Computed values

Within r²SCAN, orthorhombic YOsIr intermetallic [Imma, #74] is found to have a shear modulus of 70 GPa and a Young's modulus of 190 GPa.
orthorhombic strontium iron oxide (Sr2FeO3) [Immm, #71] (start: r²SCAN) was studied in G0W0 from r²SCAN, where its band gap by G0W0 from r2SCAN equals 1.78 eV, its least direct gap within one spin by G0W0 from r2SCAN equals 1.97 eV, its splitting of the conduction edge between the spins by G0W0 from r2SCAN equals 0.00 eV and its splitting of the valence edge between the spins by G0W0 from r2SCAN equals 0.00 eV.
Within r²SCAN+U, tetragonal CoB2O4 (cobalt metaborate) [I-4, #82] is found to have an energy of formation of -2.26 eV/atom.
tetragonal CaTa2O6 (calcium metatantalate) [P4/mmm, #123] was studied in r²SCAN, where its density equals 6.85 g/cm³, its energy above competing phases equals 54 meV/atom and its cohesive energy equals 7.13 eV/atom.
Within GGA-PBEsol, tetragonal strontium rhodium antimonide (SrRh2Sb2) [P4/nmm, #129] is found to have a net moment of 0.00 μB/atom.
KCoO2 [Cmcm] was studied in r²SCAN+rVV10, where its energy above competing phases equals 52 meV/atom.
orthorhombic lithium lanthanum titanium oxide (LiLaTi2O6) [Pmc2_1, #26] was studied in HSE06, where its calculated least direct gap equals 4.64 eV.
Within r²SCAN, tetragonal thulium iridium hydride (TmIrH2) [P4/mmm, #123] is found to have a volume of 10.9 Å³/atom.
Within r²SCAN, BaFe2TeSe2 [Pm] is found to have a volume of 27.2 Å³/atom.
triclinic SbB3O6 [P1, #1] was studied in GGA-PBE, where its volume equals 31.0 Å³/atom.
orthorhombic ruthenium aluminum boride (Ru3Al2B2) [Cmmm, #65] was studied in r²SCAN, where its density equals 8.08 g/cm³, its energy above competing phases equals 81 meV/atom, its cohesive energy equals 6.01 eV/atom and its states at Fermi level equals 0.35 per eV per atom.
Within r²SCAN, tetragonal niobium silicide (Nb3Si) [I-4, #82] (no spin) is found to have an energy of formation of -0.45 eV/atom.
LaSeS [C2/m] (anion: S) was studied in r²SCAN, where its energy of hydrolysis to H2S equals -0.37 eV per H₂O.
Within r²SCAN+U, AgFePdF6 [Pmma] is found to have a net moment of 0.00 μB/atom.
Within r²SCAN+rVV10, orthorhombic sodium lithium bismuth fluoride (Na2LiBiF6) [Pmn2_1, #31] is found to have an energy of formation of -2.86 eV/atom.
Within GGA-PBE, MgV2F6 [P2] is found to have a net moment of 0.33 μB/atom.
Within r²SCAN, monoclinic NaBF4 (sodium tetrafluoroborate) [P2_1/m, #11] is found to have a density of 2.64 g/cm³ and a cohesive energy of 4.95 eV/atom. Measurements on NaBF4 (Cmcm) find a density of 2.47 g/cm³ (293.15 K).
Within r²SCAN, Ni4SiB [P-6] is found to have a net moment of 0.00 μB/atom.
Within GGA-PBE, tetragonal BaMn2As2 (barium manganese arsenide) [I4/mmm, #139] is found to have a largest atomic moment of 3.37 μB, a magnetisation of 0.00 T and a lead of parallel spins over the best other order of -258 meV per magnetic atom. Experimentally, it has an ordered moment of 3.9 μB (ThCr2Si2 type, for Mn).
Within GGA-PBE, tetragonal Ta2Ir3Cu5 intermetallic [P4/mmm, #123] (no spin) is found to have a density of 15.02 g/cm³, a cohesive energy of 5.85 eV/atom and a states at Fermi level of 0.36 per eV per atom.
Sc2IrPt3Ga2 [Pn-3m] was studied in GGA-PBE, where its net moment equals 0.00 μB/atom.
rhombohedral calcium manganese tungsten oxide (Ca2MnWO6) [R3, #146] was studied in r²SCAN+U, where its largest atomic moment equals 4.13 μB, its magnetisation equals 0.00 T and its lead of parallel spins over the best other order equals -5 meV per magnetic atom. When Ca2MnWO6 (P21/c) is measured, the ordered moment is 4.91 μB (for Mn, 1.9 K, neutron powder diffraction).
tetragonal sodium beryllium tin sulfide (Na2BeSnS4) [I-4, #82] was studied in r²SCAN, where its density equals 2.79 g/cm³ and its cohesive energy equals 3.67 eV/atom.
O3-type sodium chromium disulfide [R-3m, #166] was studied in r²SCAN, where its shear modulus equals 43 GPa and its Young's modulus equals 107 GPa.